{"compound": "TiTaCN", "space_group": "R3m", "system": "neutral Ti vacancy, 28-atom cell", "method": "PBEsol", "electronic DOS in a window of about ±0.4 eV centered on the Fermi energy [states/eV per atom]": 0.266}
{"compound": "Cd₃Zn₃S₄Se₂", "space_group": "P3m1", "system": "neutral S_Se defect (next to 1 Cd and 3 Zn), 36-atom cell, from the pure elements", "method": "LDA", "remark": "doubtful: it includes the strain energy of another functional's geometry", "formation enthalpy [eV]": -0.28}
{"compound": "aluminum(III) oxide", "space_group": "R3m", "system": "neutral v_O defect (site 1 of 3), 35-atom cell, O-rich", "method": "r2SCAN", "formation enthalpy [eV]": 6.27}
{"compound": "trinickel tetrasulfide", "space_group": "I4₁/amd", "system": "Co_Ni defect (6-fold site), 1 in 12", "method": "r2SCAN", "remark": "doubtful: it includes the strain energy of another functional's geometry", "substitution energy E_sub [eV]": -0.41}
{"compound": "titanium monoarsenide", "space_group": "P6₃/mmc", "method": "PBEsol", "computed band-gap energy [eV]": 0.00}
{"compound": "RhCo", "system": "(100)-oriented film, about 8 Å thick ({0001} on the underlying hexagonal axes), with Ru for the outermost Co", "method": "r2SCAN", "remark": "doubtful", "workfunction [eV]": 5.25}
{"compound": "SiGe₃C₄", "space_group": "P4̄3m", "system": "Sb_Si defect, 1 in 4", "method": "HSE06", "computed widest band gap in the vicinity of the Fermi level [eV]": 2.226, "computed energy separation between the highest filled and lowest empty states [eV]": 0.000}
{"compound": "cubic barium difluoride", "system": "(111) surface plane, 14.5 Å film", "method": "r2SCAN", "ionisation energy [eV]": 7.60}
{"compound": "Mo₄S₅Te₃", "space_group": "P3m1", "system": "neutral v_Mo defect (site 1 of 4), 36-atom cell", "method": "LDA", "computed energy separation between the highest filled and lowest empty states [eV]": 0.000}
{"compound": "In₂GaAlAs₄", "space_group": "Cm", "method": "PET-OMAD-S (machine-learned potential)", "V/N [A^3/atom]": 25.5}
{"compound": "PtCrSb₂", "space_group": "P3̄m1", "system": "(101̄0) surface plane, 7.1 Å film", "method": "PBEsol", "average nearest-neighbor distance [Å]": 2.681, "film thickness t from the outermost nuclear positions [Å]": 5.770, "shortest interatomic distance [Å]": 2.662}
{"compound": "Ni₂TlS₂", "space_group": "I4/mmm", "system": "(101) surface plane, 7.1 Å film", "method": "PBEsol", "workfunction [eV]": 4.84}
{"compound": "anti-K2NiF4-type Sr₄Sb₂O", "method": "PBEsol", "E_form [eV/atom]": -1.63}
{"compound": "LuRuS₂", "space_group": "R3̄m", "system": "(112̄0) surface plane, 7.7 Å film", "method": "PBE", "computed band-gap energy [eV]": 0.00}
{"compound": "indium monoantimonide", "space_group": "Pa3̄", "system": "(001) surface plane, 4.0 Å film", "method": "r2SCAN", "surface energy [J/m2]": 0.27}
{"compound": "magnesium metasilicate", "space_group": "C2/m", "system": "(100) surface plane, 12.6 Å film", "method": "PBE+D3(BJ)", "remark": "doubtful: it includes the strain energy of another functional's geometry", "surface energy [J/m2]": 0.48}
{"compound": "Sn₄S₅Se₃", "space_group": "P1", "system": "neutral Sᵢ defect, 24-atom cell, from the pure elements", "method": "r2SCAN+rVV10", "remark": "doubtful: it includes the strain energy of another functional's geometry", "formation enthalpy [eV]": 1.99}
{"compound": "Fe3Ni", "system": "(111) film, about 8 Å thick, with Mo for the outermost Fe", "method": "PBEsol", "electronic DOS in a window of about ±0.2 eV centered on the Fermi energy [states/eV per atom]": 1.122, "spin polarisation in the vicinity of the Fermi level [%]": -2.86, "largest local spin magnetic moment μ_spin [Bohr magnetons]": 1.488}
{"compound": "Mg₈S₄Se₃Te", "space_group": "P3m1", "system": "neutral Teᵢ defect, 48-atom cell", "method": "r2SCAN", "greatest distance moved by any host atom [Å]": 1.772}
{"compound": "MgZn₅O₆", "space_group": "P3m1", "system": "neutral Mg_Zn defect (site 5 of 5), 36-atom cell, from the pure elements", "method": "r2SCAN", "formation enthalpy [eV]": -2.55}
{"compound": "AuCo₂NiSn₄", "space_group": "P2/m", "method": "PBE", "V/N [A^3/atom]": 19.1}
{"compound": "Na₆O₂BrI", "space_group": "P4/mmm", "method": "PBE", "V/N [A^3/atom]": 20.4}
{"compound": "Fe₂CoNi", "space_group": "Pmmm", "system": "(110) surface plane, 4.0 Å film", "method": "PBEsol", "magnetization M [μ_B/atom]": 1.97}
{"compound": "Ti₂CN", "space_group": "R3̄m", "system": "neutral N_C defect, 28-atom cell, from the pure elements", "method": "PBE", "formation enthalpy [eV]": -1.68}
{"compound": "cobalt monoboride", "space_group": "Pnma", "system": "(001) surface plane, 5.8 Å film", "method": "PBEsol", "surface energy [J/m2]": 3.55}
{"compound": "double perovskite barium nickel tungstate", "method": "PBE", "computed band-gap energy [eV]": 1.29, "expt.": "band gap 3.2 eV (powder, UV-visible diffuse reflectance)"}
{"compound": "YSc4N5", "space_group": "I4/m", "system": "(001) surface, 9.1 Å film", "method": "PBE", "computed band-gap energy [eV]": 0.17}
{"compound": "titanium(IV) oxide", "space_group": "P3₁21", "system": "(101̄1) surface plane, 3.9 Å film", "method": "PBE", "E_vac − E_CBM [eV]": 4.78, "expt.": "TiO2 (rutile, P42/mnm): electron affinity 3.9 eV (approximate)"}
{"compound": "1T-SnSe2", "space_group": "P-3m1", "system": "neutral Cu interstitial, 27-atom cell, Se-rich", "method": "r2SCAN+D3(BJ)", "formation enthalpy [eV]": 0.61}
{"compound": "potassium bismuth disulfide", "space_group": "R3̄m", "system": "(112̄0) surface plane, 12.3 Å film", "method": "PET-MAD-S 1.6+D3(BJ) (machine-learned potential)", "surface energy [J/m2]": 0.50}
{"compound": "AuZn", "space_group": "P6₃/mmc", "method": "PBEsol+D3(BJ)", "remark": "doubtful: it includes the strain energy of another functional's geometry", "E_form [eV/atom]": 0.00, "expt.": "AuZn (Pm-3m): formation enthalpy -46.1 kJ/mol (298 K)"}
{"compound": "germanium", "space_group": "P3̄m1", "system": "Sn_Ge defect, 1 in 36", "method": "optB86b-vdW", "remark": "doubtful: it includes the strain energy of another functional's geometry", "substitution energy E_sub [eV]": 0.24}